Task: estimate the r2SCAN+D3(BJ) result for Zr2TiS3Se3 in R3, no. 146.
Answer: volume per atom 23 Å³/atom

Task: estimate the DFT (PBEsol) result for CrPt5P in P4/mmm, no. 123 (no spin).
Answer: volume per atom 15 Å³/atom

Task: estimate the MACE-MPA-0 (machine-learned potential) result for Mn2CoAl in F-43m, no. 216 (+1.5% biaxial strain in the (110) plane).
Answer: volume per atom 12 Å³/atom

Task: estimate the hybrid DFT (HSE06) result for Na2SiSe3 in Cmc21, no. 36 (-1% biaxial strain in the (001) plane).
Answer: volume per atom 28 Å³/atom

Task: estimate the PET-MAD-S 1.6 (machine-learned potential) result for W5Al2C3 in R-3m, no. 166 (-3% biaxial strain in the (11-20) plane).
Answer: volume per atom 12 Å³/atom

Task: estimate the rSCAN result for post-aragonite calcium carbonate.
Answer: volume per atom 10 Å³/atom
Experiment gives CaCO3 (R-3c) a volume of 12.24 Å³/atom (diffraction).

Q: What does DFT (r2SCAN) give for Ni3Ag2PtCu9 in Cm, no. 8 (remark: doubtful)?
A: The volume per atom is 12 Å³/atom.

Q: What does SevenNet-0 (machine-learned potential) give for Sr2FeNbO6 in C2/m (remark: not the ground state)?
A: The volume per atom is 13 Å³/atom.

Task: estimate the BEEF-vdW result for La3Rh4Ga4 in Immm.
Answer: volume per atom 22 Å³/atom

Task: estimate the SCAN+rVV10 result for Sn3S4Te2 in P3m1, no. 156.
Answer: volume per atom 26 Å³/atom

Task: estimate the DFT (r2SCAN) result for Fe6Pt5Ni in Immm, no. 71 (+2% biaxial strain in the (100) plane).
Answer: volume per atom 14 Å³/atom

Q: What does PET-OMat-S (machine-learned potential) give for Gd2ScO2 in I4/mmm, no. 139?
A: The volume per atom is 24 Å³/atom.

Q: What does DFT (PBEsol) give for manganese arsenide in Pnma, no. 62?
A: The volume per atom is 14 Å³/atom.

Q: What does r2SCAN+rVV10 give for Sn2Cd2SeTe3 in P3m1 (remark: doubtful: this method may have relaxed the cell to another structure than the given one)?
A: The volume per atom is 37 Å³/atom.

Q: What does DFT (r2SCAN) give for rutile vanadium dioxide in P42/mnm, no. 136 (-3% uniaxial strain along [110])?
A: The volume per atom is 10 Å³/atom.
In experiments on unstrained VO2 (P42/mnm), the volume is 9.77 Å³/atom (diffraction).

Q: What does PET-OMat-S (machine-learned potential) give for TaFe2B4 in Immm, no. 71?
A: The volume per atom is 9 Å³/atom.

Q: What does DFT (PBEsol) give for ordered In0.875Al0.125Sb in Pmm2, no. 25 (-1.5% uniaxial strain along [001])?
A: The volume per atom is 26 Å³/atom.

Task: estimate the DFT (r2SCAN) result for NiZnC6N6 in Fm-3m, no. 225.
Answer: volume per atom 19 Å³/atom

Task: estimate the PET-OMAD-S (machine-learned potential) result for Rh2Pt5 in C2/m, no. 12 (+1% uniaxial strain along [100]).
Answer: volume per atom 15 Å³/atom

Q: What does EAM (force field) give for ordered Mo0.5W0.5Pt2 in C2/m, no. 12 (+0.8% biaxial strain in the (100) plane)?
A: The volume per atom is 16 Å³/atom.

Task: estimate the DFT (PBEsol) result for BaPdGa6 in P4/mmm.
Answer: volume per atom 20 Å³/atom

Task: estimate the hybrid DFT (HSE06) result for lithium thiogallate in I-42d, no. 122.
Answer: volume per atom 20 Å³/atom
Measurements on LiGaS2 (Pna21) find a volume of 19.90 Å³/atom (diffraction).

Task: estimate the DFT (r2SCAN) result for TaCo2 in Fd-3m, no. 227 (remark: doubtful).
Answer: volume per atom 13 Å³/atom
Measurements on it find a volume of 12.59 Å³/atom (diffraction).

Task: estimate the mBEEF result for Mg5PdIn2 in I4/mmm, no. 139 (+0.5% biaxial strain in the (001) plane).
Answer: volume per atom 20 Å³/atom